Simulation summary

Calculations on TiO2 [P3121] with PBE0 yield a calculated smallest valence-to-conduction band gap at the same k-point of 5.928 eV. Experimentally, TiO2 (anatase, I41/amd) has a smallest direct gap of 3.98 eV (experiment quoted from earlier work).
Calculations on GeSi2O6 [C2] (ε_[001] = -1.6%, uniaxial) with rigid-ion Morse (force field) yield a cell volume per atom of 13.6 Å³/atom.
With DFT (PBE), we obtain for ScAgC2 [P4/nmm] a cell volume per atom of 13.0 Å³/atom.
Calculations on Hg6SSe5 [Cm] with DFT (PBE) (remark: doubtful) yield a ΔE_f of -0.23 eV atom⁻¹.
With PBE+D3(BJ), we obtain for ordered In0.5Ga0.5S [P-6m2] a calculated smallest valence-to-conduction band gap at the same k-point of 1.003 eV.
With DFT (PBE), we obtain for SnSiO4 [P-421m] (+0.75% biaxial strain in the (001) plane) a cell volume per atom of 10.3 Å³/atom.
Calculations on Cd2ZnTe3 [Imm2] with DFT (PBE) yield a cell volume per atom of 33.8 Å³/atom.
With DFT (PBEsol), we obtain for zinc-blende CdSe [F-43m] (+1.5% biaxial strain in the (111) plane) an a-axis length of 6.124 Å, a theoretical density of 5.537 g/cm^3, a mean nearest-neighbor separation of 2.643 Å, a shortest Cd–X distance (X in the first shell) of 2.643 Å, a d_max from Cd to its first coordination shell of 2.655 Å and an out-of-plane strain normal to (111) of -1.346 %. Experimentally, unstrained CdSe (cubic, F-43m) has a = 6.052 Å. Experimentally, unstrained CdSe (zincblende, F-43m) has a density of 5.74 g/cm³ (300 K).
With PET-MAD-S 1.6 (machine-learned potential), we obtain for CdO [Fm-3m] (on the lattice of CaO) a compression modulus of 112 GPa. When unstrained CdO (monteponite, Fm-3m) is measured, the bulk modulus is 148 GPa (298 K, isothermal, K' fixed at 4).
Calculations on ordered Mg0.5Zn0.5O [P3m1] (ε_[0001] = +0.8%, uniaxial) with GW (G0W0 from PBE) yield a calculated energy gap of 3.39 eV. Experiment gives Mg0.5Zn0.5O (alloy) a band gap of 4.5 eV (film, metastable solid solution).
With DFT (PBE), we obtain for TlInP2 [R3m] (under biaxial strain of +2% in the (11-20) plane) an elastic strain energy of 7.077 meV per atom and a mean in-plane normal stress in the tension-positive convention of 2.028 GPa.
With GLLB-SC, we obtain for Ba3AsPO8 [R3m] (ε_[0001] = +4.5%, uniaxial) a CBM effective mass of 0.56 mₑ.
With DFT (PBEsol), we obtain for ordered Ge0.625Si0.375 [P3m1] (ε_[1-100] = -0.8%, uniaxial) an a-axis length of 3.922 Å, a length of lattice vector c of 25.90 Å, a theoretical density of 4.285 g/cm^3, a mean nearest-neighbor separation of 2.401 Å, a shortest Ge–X distance (X in the first shell) of 2.394 Å and a d_max from Ge to its first coordination shell of 2.472 Å.
With DFT (PBEsol), we obtain for ordered Ge0.25Si0.75O2 [P-4] an a-axis length of 4.970 Å, a length of lattice vector c of 7.433 Å, a theoretical density of 2.576 g/cm^3, a mean nearest-neighbor separation of 1.635 Å, a shortest O–X distance (X in the first shell) of 1.626 Å and a d_max from O to its first coordination shell of 1.736 Å.
Calculations on zinc-blende ZnS (under biaxial strain of +2% in the (001) plane) with Stillinger-Weber (force field) yield a cell volume per atom of 20.0 Å³/atom. Measurements on unstrained ZnS (F-43m) find a volume of 19.09 Å³/atom (diffraction).
With MACE-MPA-0 (machine-learned potential), we obtain for YGaN2 [P3m1] a ΔE_f of -0.77 eV atom⁻¹.